First-principles data

Q: What does r²SCAN give for LaPd2As2 (I4/mmm)?
A: The a is 4.336 Å and the lattice constant c is 10.401 Å.

Task: estimate the r2SCAN0 result for PdTe2 (P-3m1).
Answer: a 4.036 Å and lattice constant c 5.265 Å
Experiment gives PdTe2 (P-3m1) a = 4.04, c = 5.11 Å (hexagonal).

Task: estimate the PBEsol result for V2GeC (P63/mmc).
Answer: a 2.968 Å and lattice constant c 12.083 Å
Experiment gives it a = 3, c = 12.25 Å (MAX phase).

Q: What does revPBE give for MnGeO3 (Pbca)?
A: The a is 5.602 Å, the lattice parameter b is 19.680 Å and the lattice constant c is 9.588 Å.
Experimentally, MnGeO3 (Pbca) has a = 5.437, b = 19.245, c = 9.228 Å (diffraction, on the paper's own axes).

Task: estimate the HSE06 result for chalcopyrite ZnSnP2 (I-42d).
Answer: a 5.670 Å and lattice constant c 11.339 Å
When ZnSnP2 (I-42d) is measured, a = 5.65, c = 11.3 Å (chalcopyrite, 298 K).

Q: What does HSE06+D3 give for NbS2Cl2 (C2/m)?
A: The a is 6.168 Å, the lattice parameter b is 10.979 Å, the lattice constant c is 6.522 Å and the ∠(a, c) is 111.11 °.
Measurements on it find a = 6.278, b = 11.091, c = 6.693 Å (crystal structure determination, on the paper's own axes).

Task: estimate the PBE result for CsH2PO4 (P21/m).
Answer: a 4.976 Å, lattice parameter b 6.465 Å, lattice constant c 8.166 Å and ∠(a, c) 109.57 °
In experiments on CsH2PO4 (P21/m), a = 7.912, b = 6.383, c = 4.88 Å (X-ray diffraction, on the paper's own axes).

Task: estimate the r2SCAN+rVV10 result for LBO (lithium triborate).
Answer: a 8.327 Å, lattice parameter b 7.329 Å and lattice constant c 5.168 Å
As measured, it has a = 8.501, b = 7.404, c = 5.211 Å (198 K, diffraction, on the paper's own axes).

Task: estimate the rVV10 result for Tl6SI4 (P4/mnc).
Answer: a 9.254 Å and lattice constant c 9.708 Å
In the lab, Tl6SI4 (P4/mnc) shows a = 9.176, c = 9.588 Å (293 K, diffraction).

Q: What does revPBE give for C15 ZrCr2 (Fd-3m)?
A: The a is 7.172 Å.
In experiments on it, a = 7.193 Å (MgCu2 type).

Q: What does PBE0 give for BaTiSi3O9 (P-6c2)?
A: The a is 6.649 Å and the lattice constant c is 9.784 Å.
Experimentally, it has a = 6.6, c = 9.71 Å (benitoite).

Q: What does r2SCAN+D3 give for ReSi (P213)?
A: The a is 4.749 Å.
In the lab, it shows a = 4.775 Å (FeSi type).

Task: estimate the HSE06 result for tantalum tetrachloride (C2/m).
Answer: a 13.534 Å, lattice parameter b 6.773 Å, lattice constant c 8.921 Å and ∠(a, c) 130.23 °
In experiments on TaCl4 (C2/m), a = 11.898, b = 6.775, c = 8.145 Å (diffraction cell quoted from ICSD 402406, on the paper's own axes).

Task: estimate the PBE+D3 result for antifluorite potassium telluride.
Answer: a 8.081 Å
Experiment gives it a = 8.15 Å (fluorite, X-ray diffraction).

Task: estimate the rev-vdW-DF2 result for hexagonal close-packed osmium.
Answer: a 2.745 Å and lattice constant c 4.333 Å
In the lab, it shows a = 2.74 Å (hexagonal).

Task: estimate the PBE+D3 result for Ni2ZrAl (Fm-3m).
Answer: a 6.059 Å
Experimentally, it has a = 6.12 Å.

Task: estimate the B3LYP result for 1T-SnSe2 (P-3m1) (remark: it relaxed far from the starting structure).
Answer: a 3.909 Å and lattice constant c 10.853 Å
In the lab, SnSe2 (P-3m1) shows a = 3.811, c = 6.137 Å (powder X-ray diffraction).

Task: estimate the MS2 result for CsCl-type TmCd (Pm-3m).
Answer: a 3.642 Å
Measurements on it find a = 3.663 Å (CsCl type, 298 K).

Q: What does r2SCANh give for CuFeS2 (I-42d)?
A: The a is 5.286 Å and the lattice constant c is 10.448 Å.
In experiments on CuFeS2 (I-42d), a = 5.29 Å (chalcopyrite, 298 K).

Q: What does BLYP give for ordered GaSn0.5Ge0.5S3 (Fdd2)?
A: The a is 7.512 Å, the lattice parameter b is 47.519 Å and the lattice constant c is 12.454 Å.
Experimentally, it has a = 7.229, b = 45.366, c = 11.607 Å (298 K, diffraction, on the paper's own axes).

Q: What does revTPSS give for AlB2-type magnesium diboride?
A: The a is 3.068 Å and the lattice constant c is 3.499 Å.
Experimentally, it has a = 3.083, c = 3.521 Å (AlB2 type).

Q: What does PBEsol give for cubic perovskite strontium germanate?
A: The a is 3.803 Å.

Q: What does BEEF-vdW give for matlockite-type bismuth chloride oxide?
A: The a is 3.939 Å and the lattice constant c is 8.073 Å.
Measurements on it find a = 3.887, c = 7.354 Å (diffraction).

Task: estimate the LAK result for osmium sesquisilicide (Pbcn).
Answer: a 11.223 Å, lattice parameter b 8.964 Å and lattice constant c 5.608 Å
Measurements on it find a = 11.094, b = 8.927, c = 5.551 Å (diffraction, on the paper's own axes).